{"formula": "scheelite strontium tungsten oxide", "sg": "I41/a, #88", "xc": "r2SCAN+rVV10", "formation energy from the elements [eV atom⁻¹]": -2.92, "experimental value": "formation enthalpy = -1621.3 kJ/mol (298 K)"}
{"formula": "BaCu2SnSe4", "sg": "Ama2", "xc": "r2SCAN+rVV10", "formation energy from the elements [eV atom⁻¹]": -0.87}
{"formula": "Nb2FeB2", "sg": "P4/mbm", "xc": "r2SCAN", "formation energy from the elements [eV atom⁻¹]": -0.66}
{"formula": "Zr2ON2", "sg": "C2/m, #12", "xc": "r2SCAN", "formation energy from the elements [eV atom⁻¹]": -2.35}
{"formula": "Mn3Ga2Si3O12", "sg": "Ia-3d, #230", "xc": "r2SCAN+U", "formation energy from the elements [eV atom⁻¹]": -2.57}
{"formula": "Ta4Nb2W3", "sg": "I4/mmm, #139", "xc": "r2SCAN", "formation energy from the elements [eV atom⁻¹]": -0.06}
{"formula": "HgZn26O27", "sg": "F-43m", "xc": "HSE06", "formation energy from the elements [eV atom⁻¹]": -1.47}
{"formula": "NbNi", "sg": "Pmma, #51", "xc": "r2SCAN+rVV10", "formation energy from the elements [eV atom⁻¹]": -0.13, "experimental value": "Nb6.5Ni6.5 (alloy, R-3m): formation enthalpy = -293.8 kJ/mol (calorimetry)"}
{"formula": "LaMg3Ir", "sg": "P21/m", "xc": "r2SCAN+rVV10", "formation energy from the elements [eV atom⁻¹]": -0.34}
{"formula": "Ir7MoN16", "sg": "P1, #1", "xc": "r2SCAN", "formation energy from the elements [eV atom⁻¹]": 0.30}
{"formula": "Ce2NBr", "sg": "R-3m, #166", "xc": "r2SCAN", "formation energy from the elements [eV atom⁻¹]": -1.64}
{"formula": "SrPdSn3", "sg": "I4mm, #107", "xc": "r2SCAN", "formation energy from the elements [eV atom⁻¹]": -0.59}
{"formula": "Rh5Pt", "sg": "Cmmm, #65", "xc": "r2SCAN", "formation energy from the elements [eV atom⁻¹]": -0.02}
{"formula": "Sc3Mg2", "sg": "Cmcm, #63", "xc": "r2SCAN+rVV10", "formation energy from the elements [eV atom⁻¹]": -0.02}
{"formula": "ZrSnO4", "sg": "I41/a, #88", "xc": "r2SCAN+rVV10", "formation energy from the elements [eV atom⁻¹]": -2.80}
{"formula": "Mg6GaGe2", "sg": "P-62m, #189", "xc": "r2SCAN", "formation energy from the elements [eV atom⁻¹]": -0.20}